ZrSeTe in C2/m, no. 12, +0.8% [100] uniaxial strain by BEEF-vdW => density of states within about 0.2 eV of the Fermi energy 0.142 states/eV per atom
Mo3Ru2Ni in P-6m2, no. 187 by OFR2 => heat of formation 0.11 eV/atom
As2S3 in Pnma by mTASK => theoretical VBM–CBM gap 1.84 eV; vs measured: As2S3 (phase not stated): band gap = 2.6 eV
BaRu2BP in I4mm, no. 107 by PBEsol => C33 108.2 GPa, C44 29.79 GPa, orientationally averaged unscreened plasma frequency 2.719 eV, ωp (basal plane) 2.964 eV, ħω_p,c 2.147 eV, mean ρ0 × λ over crystal directions 34.10 10⁻¹⁶ Ω m²
In2Al5As4Bi3 in R3m, +1.6% uniaxial strain along [1-100] by MACE-MPA-0 (machine-learned potential) (remark: without LO-TO splitting) => ω_max(Γ) 337 cm⁻¹
Cs2SnBrCl3I2 in Fmm2, no. 42 by r2SCAN => atomic volume 37.8 A^3/atom
Si3C in P3m1, no. 156, pressure: 5 GPa by HISS => theoretical VBM–CBM gap 0.00 eV
Ti6Al2P in P-62m by r2SCAN => room-temperature resistivity 36.3 μΩ-cm
Ir3Cu in R-3m, no. 166 by MACE-MPA-0 (machine-learned potential) => heat of formation 0.06 eV/atom
Mg2SCl2 in R-3m, no. 166 by r²SCAN+D3(BJ) => electron band mass 0.53 m0
TaP2 in Immm, no. 71 by r2SCAN => density of states within about 0.2 eV of the Fermi energy 0.121 states/eV per atom, orientationally averaged unscreened plasma frequency 1.895 eV, mean ρ0 × λ over crystal directions 68.12 10⁻¹⁶ Ω m²
NaAgHgGeSSe3 in P1, +1% biaxial strain in the (010) plane by PET-OMat-S (machine-learned potential) => lowest zone-center optical phonon frequency (negative if imaginary) 23.04 cm⁻¹
Cd3HgS3Se in R3m by Stillinger-Weber (force field) (remark: without LO-TO splitting) => ω_max(Γ) 366 cm⁻¹
BiPS in P1, no. 1 by HSE06+D3(BJ) (remark: doubtful: the cells may differ in a second way, such as a distortion that only some of them made, so their differences needn't come from the stated change) => theoretical VBM–CBM gap 0.98 eV
TiTa2Ru3 in P4/mmm, no. 123 by PET-OMAD-S (machine-learned potential) => lowest zone-center optical phonon frequency (negative if imaginary) 79.25 cm⁻¹
RuSi in Pnma, no. 62 by MACE-MPA-0 (machine-learned potential) => atomic volume 13.8 A^3/atom
Pb2In2STe4 in R3m, no. 160 by HSE06 => theoretical VBM–CBM gap 0.00 eV
Hf2SnSe6 in P-3m1, no. 164 by HSE06+D3(BJ) => heat of formation -1.17 eV/atom
Pd2AuZn3 in P4/mmm, no. 123 by optB88-vdW => atomic volume 14.8 A^3/atom
ordered BaMgSe0.5S1.5 in Pmm2, no. 25 by PET-OMat-S (machine-learned potential) => atomic volume 26.7 A^3/atom
Ni2Co3Pd in P-6m2, -0.5% biaxial strain in the (11-20) plane by HSE06 (remark: doubtful: the cell isn't fully relaxed) => total magnetic moment per atom 1.44 μB/atom
Ir2PdCd3 in Cmmm by HSE06 => lowest zone-center optical phonon frequency (negative if imaginary) 12.90 cm⁻¹
TiHfCAs in P6_3mc, no. 186, in the unit cell of TiNbCAs by r2SCAN => room-temperature resistivity 37.3 μΩ-cm
LaAl2Si2 in P-3m1, no. 164, biaxially strained by +2% in the (0001) plane by r2SCAN => density of states within about 0.2 eV of the Fermi energy 0.357 states/eV per atom, E_strain 6.418 meV atom⁻¹, average of the two in-plane principal stresses (tension taken as positive) 2.289 GPa
wurtzite AlN, biaxially strained by -2.4% in the (11-20) plane by PET-OMAD-S (machine-learned potential) => atomic volume 10.1 A^3/atom; vs measured: unstrained AlN (P63mc): volume = 10.43 Å³/atom (diffraction)
Hf2Zr2O in P-3m1, no. 164 by RPA@r²SCAN => heat of formation -1.03 eV/atom
Nb2PtAl3 in Cmmm, no. 65, biaxially strained by +2% in the (001) plane by HISS => atomic volume 16.0 A^3/atom
TaW2MoN4 in Pmm2, no. 25 by rev-vdW-DF2 => theoretical VBM–CBM gap 0.00 eV
Ti2GeN in R-3m, no. 166 by vdW-DF3-opt2 => heat of formation -1.28 eV/atom
SrZn2PtGe in I4mm, no. 107 by SG4 => heat of formation -0.53 eV/atom
Sr6S5Se in C2/m, no. 12 by PET-MAD-S 1.6 (machine-learned potential) (remark: without LO-TO splitting) => ω_max(Γ) 241 cm⁻¹
LaLu4AgS8 in R3m, no. 160 by MVS => directional harmonic mean hole mass ⟨1/mh*⟩⁻¹ 1.113 m0